Formula  Space group  System  Functional  Remark  Result  experiment
NbCoSn  I-4m2, No. 119  -1.5% biaxial strain in the (001) plane  WC  -  theoretical widest gap near the Fermi level 1.010 eV; theoretical gap between filled and empty levels 1.010 eV  -
LaAuO2  R-3m, No. 166  nickel replacing gold, doped with 14.3% nickel  DFT (PBEsol)  -  theoretical widest gap near the Fermi level 1.205 eV; theoretical gap between filled and empty levels 0.000 eV  -
Ba2CuO2Cl  R-3m, No. 166  neutral chlorine vacancy, 24-atom simulation cell  PBE+D3  -  theoretical widest gap near the Fermi level 1.147 eV; theoretical gap between filled and empty levels 0.248 eV  -
Al3PSb2  Imm2, No. 44  silicon replacing aluminum (next to 2 P and 2 Sb), doped with 6.67% silicon  PBE0  doubtful  theoretical widest gap near the Fermi level 1.050 eV  -
zirconium(IV) oxide (ZrO2)  Ccce, No. 68  bismuth replacing zirconium, biaxial ε∥ = +2% on (110), doping level 1/8  DFT (PBEsol)  -  theoretical widest gap near the Fermi level 2.913 eV; theoretical gap between filled and empty levels 0.143 eV  ZrO2 (phase not stated): band gap = 5.8 eV (gate oxide)
WMo3S3Te5  P1, No. 1  -  r2SCAN+rVV10  -  theoretical widest gap near the Fermi level 0.574 eV; theoretical gap between filled and empty levels 0.574 eV  -
Na3CaYSe4  P-43m, No. 215  -  DFT (PBE)  -  theoretical widest gap near the Fermi level 2.490 eV; theoretical gap between filled and empty levels 2.490 eV  -
alpha-Si3N4  P31c  Ga substituting for Si (site 1 of 2), 1 in 12  DFT (PBEsol)  -  theoretical widest gap near the Fermi level 4.590 eV; theoretical gap between filled and empty levels 0.000 eV  undoped Si3N4 (P31c): optical gap = 5.6 eV (powder, diffuse reflectance edge)